r2SCAN gives VWC2 in Pmm2 (remark: without LO-TO splitting) a highest-frequency Γ mode without LO–TO splitting of 649 cm⁻¹.
PBEsol gives Ga5AlAs4Bi2 in P3m1 (remark: without LO-TO splitting) a highest-frequency Γ mode without LO–TO splitting of 324 cm⁻¹.
PBEsol predicts that wurtzite GaP in P63mc (at 1.5 GPa) (remark: without LO-TO splitting) has a highest-frequency Γ mode without LO–TO splitting of 375 cm⁻¹. Experiment gives GaP (zinc blende, F-43m) at ambient pressure a highest zone-centre phonon of 367 cm⁻¹ (Raman spectroscopy).
r2SCAN predicts that Lu2C3N6 in R-3c (on the lattice of Sc2C3N6) (remark: without LO-TO splitting) has a highest-frequency Γ mode without LO–TO splitting of 2357 cm⁻¹. In experiments on unstrained Lu2C3N6 (R-3c), the highest zone-centre phonon is 2080 cm⁻¹ (infrared).
r2SCAN predicts that Ni4Fe3Ge in P4/mmm (pressure: 8 GPa) (remark: without LO-TO splitting) has a highest-frequency Γ mode without LO–TO splitting of 319 cm⁻¹.
LDA gives kotulskite (PdTe) in P63/mmc (remark: without LO-TO splitting) a highest-frequency Γ mode without LO–TO splitting of 191 cm⁻¹.
LDA gives SnGe2Si5 in Pmm2 ((100)-plane biaxial strain: -2.4%) (remark: without LO-TO splitting) a highest-frequency Γ mode without LO–TO splitting of 488 cm⁻¹.
HSE06 predicts that Cu2MgSiSeTe3 in Cm ((001)-plane biaxial strain: +1.5%) (remark: without LO-TO splitting) has a highest-frequency Γ mode without LO–TO splitting of 380 cm⁻¹.
PET-OMat-S (machine-learned potential) predicts that RhNaSe2 in P-3m1 (remark: without LO-TO splitting) has a highest-frequency Γ mode without LO–TO splitting of 230 cm⁻¹.
PET-OMAD-S (machine-learned potential) gives HfZrZnIn in P4mm (remark: without LO-TO splitting) a highest-frequency Γ mode without LO–TO splitting of 202 cm⁻¹.
PBEsol predicts that half-Heusler IrNbGe (remark: without LO-TO splitting) has a highest-frequency Γ mode without LO–TO splitting of 222 cm⁻¹.
AM05 gives Na3KTe2 in P-4m2 (remark: without LO-TO splitting) a highest-frequency Γ mode without LO–TO splitting of 193 cm⁻¹.
HISS predicts that Ru2LaSi2N in I4/mmm (remark: without LO-TO splitting) has a highest-frequency Γ mode without LO–TO splitting of 1004 cm⁻¹.
r2SCAN gives GaAl4N5 in Immm ((001)-plane biaxial strain: -2.4%) (remark: without LO-TO splitting) a highest-frequency Γ mode without LO–TO splitting of 822 cm⁻¹.
PBEsol predicts that Nb2FePtSn2 in I-42d (+1.5% biaxial strain in the (100) plane) (remark: without LO-TO splitting) has a highest-frequency Γ mode without LO–TO splitting of 266 cm⁻¹.
PBEsol gives AlGa2In3Sb6 in C222 (remark: without LO-TO splitting) a highest-frequency Γ mode without LO–TO splitting of 297 cm⁻¹.